Calculated properties

NiAs-type NiS, external pressure of 15 GPa by PBEsol -> lattice constant a 3.319 Å, lattice constant c 4.939 Å, density 6.396 g/cm³, mean distance to the nearest neighbour 2.280 Å, shortest distance from S to its first shell of neighbours 2.280 Å, longest distance from S to its first shell of neighbours 2.280 Å; vs lab value: NiS (NiAs type, P63/mmc) at ambient pressure: density = 5.5 g/cm³; NiS (hexagonal, P63/mmc) at ambient pressure: a = 3.44, c = 5.35 Å
tetragonal LaC2 [#139], under biaxial strain of +1.2% in the (001) plane by r2SCAN -> lattice constant a 4.002 Å, lattice constant c 6.563 Å, density 5.149 g/cm³, mean distance to the nearest neighbour 1.737 Å, shortest distance from C to its first shell of neighbours 1.287 Å, longest distance from C to its first shell of neighbours 1.287 Å; vs lab value: unstrained LaC2 (body-centred tetragonal, I4/mmm): a = 3.94, c = 6.572 Å; unstrained LaC2 (α, tetragonal, I4/mmm): density = 5.35 g/cm³ (X-ray)
RbYS2 [#166] by PBEsol -> lattice constant a 4.018 Å, lattice constant c 22.66 Å, density 3.749 g/cm³, mean distance to the nearest neighbour 2.877 Å; vs lab value: a = 4.044, c = 22.827 Å (302 K, diffraction)
WMoCSi [#156] by PBEsol -> lattice constant a 2.961 Å, lattice constant c 6.504 Å, density 10.76 g/cm³, mean distance to the nearest neighbour 2.277 Å
rutile SnO2 [P42/mnm] by PBEsol -> lattice constant a 4.773 Å, lattice constant c 3.217 Å, density 6.830 g/cm³, mean distance to the nearest neighbour 2.067 Å, shortest distance from Sn to its first shell of neighbours 2.067 Å, longest distance from Sn to its first shell of neighbours 2.073 Å; vs lab value: a = 4.738, c = 3.188 Å (rutile, 299 K, X-ray diffraction), density = 7 g/cm³ (cassiterite, synthetic)
α-Sn [Fd-3m] by PBEsol -> lattice constant a 6.538 Å, density 5.642 g/cm³, mean distance to the nearest neighbour 2.831 Å, mean distance from Sn to its 4 nearest neighbours 2.831 Å; vs lab value: a = 6.489 Å (gray, 298 K), density = 5770 kg/m³ (grey, 298 K)
Zr3Al [#221] by PBEsol -> lattice constant a 4.329 Å, density 6.153 g/cm³, mean distance to the nearest neighbour 3.061 Å, shortest distance from Zr to its first shell of neighbours 3.061 Å, longest distance from Zr to its first shell of neighbours 3.061 Å; vs lab value: a = 4.372 Å (Cu3Au type), density = 5.971 g/cm³ (X-ray density)
Li2CaGeO4 [I-42m], +1.5% biaxial strain in the (001) plane by PBEsol -> lattice constant a 5.197 Å, lattice constant c 6.435 Å, density 3.643 g/cm³, mean distance to the nearest neighbour 1.904 Å, shortest distance from O to its first shell of neighbours 1.776 Å, longest distance from O to its first shell of neighbours 1.973 Å; vs lab value: unstrained Li2CaGeO4 (I-42m): a = 5.141, c = 6.595 Å (diffraction)